Calculations on open-framework Si (Si24) with PET-OMat-S (machine-learned potential) yield an atomic volume of 22.0 Å3/atom. Measurements on Si (Fd-3m) find a volume of 20.02 Å³/atom (298 K, diffraction).
Calculations on Ag2 Fe1 Sc3 in Cmmm with PBEsol yield an atomic volume of 17.7 Å3/atom.
Calculations on Ba1 Cd3 Hg1 Sr1 in R3m with r2SCAN yield an atomic volume of 29.0 Å3/atom.
With PBEsol, we obtain for Al2Ga2Se4TeS in P1 an atomic volume of 27.6 Å3/atom.
With PBEsol, we obtain for Co3 Fe2 Ga1 in C2/m an atomic volume of 11.1 Å3/atom.
Calculations on S2 Sc3 Se1 in C2/m with PET-OMAD-S (machine-learned potential) yield an atomic volume of 17.9 Å3/atom.
Calculations on P12 Ru4 Y1 in Im-3 with r2SCAN yield an atomic volume of 15.3 Å3/atom.
With r2SCAN, we obtain for Mn3 Nb1 Ti2 in P4/mmm an atomic volume of 13.4 Å3/atom.
Calculations on Hg3 Se1 Te2 in I-4m2 with PET-OMAD-S (machine-learned potential) yield an atomic volume of 32.7 Å3/atom.
With r²SCAN+rVV10, we obtain for Mo1 Re1 Se6 Ta1 in Cm an atomic volume of 20.9 Å3/atom.
Calculations on Hg1 Mg1 S4 Zn2 in Cm with MACE-MPA-0 (machine-learned potential) yield an atomic volume of 22.6 Å3/atom.
Calculations on K1 P2 Rb1 Zn2 in P-3m1 with HSE06 yield an atomic volume of 25.6 Å3/atom.
With r²SCAN+D3(BJ)-ATM, we obtain for Ge1 Pd1 Zr1 in Pnma an atomic volume of 17.0 Å3/atom.
With r2SCAN, we obtain for Au1 Ni1 Pd1 Ti1 in I-4m2 an atomic volume of 14.4 Å3/atom.
With GAM, we obtain for O1 Sr2 Te1 in Cmcm an atomic volume of 30.1 Å3/atom.
Calculations on Ir12 Ni3 Ru1 in Immm with PET-OMat-S (machine-learned potential) yield an atomic volume of 13.9 Å3/atom.
With PBEsol, we obtain for Sc4FeTe in C2/c an atomic volume of 21.2 Å3/atom.
Calculations on Cd1 Se2 Zn1 in R3m with Stillinger-Weber (force field) yield an atomic volume of 25.1 Å3/atom.
With r2SCAN, we obtain for Bi1 Sb1 Zn1 Zr6 in P-6 an atomic volume of 22.4 Å3/atom.
Calculations on Co1 Cu4 Ni3 in R3m with MACE-MPA-0 (machine-learned potential) yield an atomic volume of 11.4 Å3/atom.
With PET-OMat-S (machine-learned potential), we obtain for CoNiW2P4 in P-3m1 an atomic volume of 13.4 Å3/atom.
Calculations on Fe1 Pd4 Pt4 in C2/m with PBEsol yield an atomic volume of 14.5 Å3/atom.
With HSE06, we obtain for Cd1 In1 Li1 Se2 Te1 in P1 an atomic volume of 29.2 Å3/atom.
With HSE06+D3, we obtain for Hg1 I2 in I4_1/amd an atomic volume of 42.1 Å3/atom. When it is measured, the volume is 39.67 Å³/atom (200 K, diffraction).
With PBEsol, we obtain for Hf1 Si2 Ta2 Ti1 in Fmm2 an atomic volume of 16.8 Å3/atom.
Calculations on Nb1 S4 Ta1 in I4_1md with PBEsol yield an atomic volume of 19.7 Å3/atom.
Calculations on Ba3AlO in Pm-3m with PBEsol yield an atomic volume of 31.2 Å3/atom.
With vdW-DF, we obtain for Br1 I1 in Cmcm an atomic volume of 43.2 Å3/atom.
With PBEsol, we obtain for Al2 Mg1 Pd1 Pt2 Zr3 in Amm2 an atomic volume of 17.8 Å3/atom.
Calculations on In2Ti2O7 in C2/m with r2SCAN yield an atomic volume of 13.8 Å3/atom.
With r2SCAN, we obtain for Hf4Pd in I4/mmm an atomic volume of 20.5 Å3/atom.
With rev-vdW-DF2, we obtain for Nb4 S1 Te7 in P3m1 an atomic volume of 25.2 Å3/atom.